| Compound | Symmetry | Case | Theory | Remark | Result | experiment |
|---|---|---|---|---|---|---|
| rhombohedral Cs₂HF | R-3m, rhombohedral | - | DFT (PBEsol) | - | compression modulus 17 GPa | - |
| tetragonal LaFeSi | P4/nmm, tetragonal | (100) slab, film thickness 8.1 Å | DFT (PBEsol) | - | mean NN distance 2.431 Å; z_max − z_min of the slab's atomic positions 6.560 Å; separation of the closest pair of atoms 2.253 Å | - |
| Si2CGe | I-42d | (110) surface, 3.5 Å film | HSE03 | - | E_vac − E_VBM 5.2 eV | - |
| alpha-rhombohedral boron | - | (0001) slab, film thickness 4.2 Å | DFT-LDA | doubtful: it includes the strain energy of another functional's geometry | E_surf 4.1 J/m² | - |
| hexagonal LaPrZn₆Si₄ | P6/mmm, hexagonal | - | DFT (PBEsol) | - | D_calc 6.287 g/cc; mean NN distance 2.648 Å; a-axis length 5.460 Å; c-axis length 8.026 Å; mean interatomic distance between lanthanum and its 18 nearest neighbouring atoms 3.314 Å; mean interatomic distance between praseodymium and its 18 nearest neighbouring atoms 3.305 Å | - |
| monoclinic Sb₄SeTe₅ | Cm, monoclinic | (010) slab, film thickness 6.3 Å | DFT (PBE) | - | E_vac − E_VBM 4.7 eV | - |
| trigonal Al₄Se₃S | P3m1, trigonal | Ge_Al (site 3 of 4), site fraction 1/16 | r²SCAN+D3(BJ) | - | a-axis length 3.688 Å; c-axis length 16.22 Å; doped-site bond distance d_avg, averaged over the 4 nearest neighbours 2.488 Å; volume change per atom -1.182 % | - |
| cubic zinc sulfide | - | - | PET-OMAD-S+D3(BJ) (machine-learned potential) | - | speed of sound (longitudinal, polycrystalline) 5.385 km/s; aggregate shear-wave velocity V_S 2.769 km/s; Θ_D (elastic) 347.9 K | longitudinal speed of sound 5.38 km/s (sphalerite, isotropic polycrystalline average), transverse speed of sound 2.776 km/s (295 K, Voigt-Reuss-Hill average of measured elastic constants), Debye temperature 315 K (cubic, 300 K) |